Computed values

- bromellite (BeO), +2.4% biaxial strain in the (0001) plane: PBE (remark: without LO-TO splitting) highest-frequency Γ mode without LO–TO splitting 834 1/cm; vs experiment: unstrained BeO (bromellite, P63mc): highest zone-centre phonon = 1097 cm⁻¹ (Raman)
- ordered Sn0.5Ge0.5 (P63mc, #186): LDA (remark: without LO-TO splitting) highest-frequency Γ mode without LO–TO splitting 243 1/cm
- TaInBa2O6 (P4/mmm, #123): MACE-MPA-0 (machine-learned potential) (remark: without LO-TO splitting) highest-frequency Γ mode without LO–TO splitting 729 1/cm
- ordered AlP0.6Sb0.4 (R3m, #160): MACE-MPA-0 (machine-learned potential) (remark: without LO-TO splitting) highest-frequency Γ mode without LO–TO splitting 426 1/cm
- GaB3N2P2 (Imm2, #44): GFN1-xTB (tight binding) (remark: without LO-TO splitting) highest-frequency Γ mode without LO–TO splitting 1209 1/cm
- HfWTi2O8 (Cmm2): PET-OMat-S (machine-learned potential) (remark: without LO-TO splitting) highest-frequency Γ mode without LO–TO splitting 749 1/cm
- 2H-InCuO2 (P63/mmc, #194): PET-OMat-S (machine-learned potential) (remark: without LO-TO splitting) highest-frequency Γ mode without LO–TO splitting 679 1/cm; vs experiment: InCuO2 (3-layer polytype, R-3m): highest zone-centre phonon = 678 cm⁻¹ (powder, Raman)
- NiIrMn6N2 (P4/mmm, #123): PBE (remark: without LO-TO splitting) highest-frequency Γ mode without LO–TO splitting 724 1/cm